First-principles data

Q: What does WC give for CsRbK2S2 (P4mm)?
A: The V/N is 33.8 Å³/atom.

Q: What does r2SCAN+D3(BJ) give for trigonal HMgPRa (P3m1)?
A: The V/N is 22.4 Å³/atom.

Task: estimate the MACE-MPA-0 (machine-learned potential) result for Ge4S2SeTe (Cm).
Answer: V/N 23.5 Å³/atom

Task: estimate the rVV10 result for stibnite Sb2S3 (Pnma).
Answer: V/N 25.5 Å³/atom
When it is measured, the volume is 24.33 Å³/atom (225 K, diffraction).

Q: What does PBEsol+D3 give for orthorhombic Al2AsIn2N3 (Cmm2) (at 1.5 GPa)?
A: The V/N is 15.0 Å³/atom.

Q: What does PET-OMat-S (machine-learned potential) give for cubic AlAu6Mg (Fm-3m)?
A: The V/N is 17.5 Å³/atom.

Q: What does DFT-PBEsol give for In2Te5 (I4/m) (-4.5% biaxial strain in the (001) plane)?
A: The V/N is 30.8 Å³/atom.
Measurements on unstrained In2Te5 (C2/c) find a volume of 35.19 Å³/atom (diffraction).

Task: estimate the r2SCAN+rVV10+SOC result for monoclinic Br4CaInTl (Cm).
Answer: V/N 33.0 Å³/atom

Task: estimate the DFT-r2SCAN result for orthorhombic Ir2MoTa (Pmmm).
Answer: V/N 15.3 Å³/atom

Task: estimate the DFT-r2SCAN result for rhombohedral Mg2SeTe (R-3m) (+0.5% uniaxial strain along [1-100]).
Answer: V/N 23.3 Å³/atom

Q: What does PET-OMat-S (machine-learned potential) give for tetragonal AgAl2Zn (P4/mmm)?
A: The V/N is 16.4 Å³/atom.

Task: estimate the DFT-r2SCAN result for stannite-type Ag2S4SnZn (+1% biaxial strain in the (001) plane).
Answer: V/N 23.1 Å³/atom